| crystal | symmetry | case | method | ionization potential [eV] | measured |
|---|---|---|---|---|---|
| ordered Hf0.5Zr0.5O2(101) | I4_1md | 2 O termination above 2 O and Hf3Zr, from the bulk band edges | r²SCAN | 7.61 | - |
| α-Fe2O3(0001) | - | Fe termination above 3 O, from the bulk band edges | r2SCAN+U | 5.38 | Fe2O3 (hematite (alpha, corundum type), R-3c): ionisation energy 6.6 eV (film, photoelectron spectroscopy) |
| Ag2Ti2P2S11 | Pnma | (001) surface, ending in 3 S over 2 Ti, from the bulk band edges | r2SCAN+rVV10 | 5.70 | - |
| Cs3AlP2(100) | P2_1/c | Cs termination above Cs and P, from the bulk band edges | r2SCAN+rVV10 | 2.11 | - |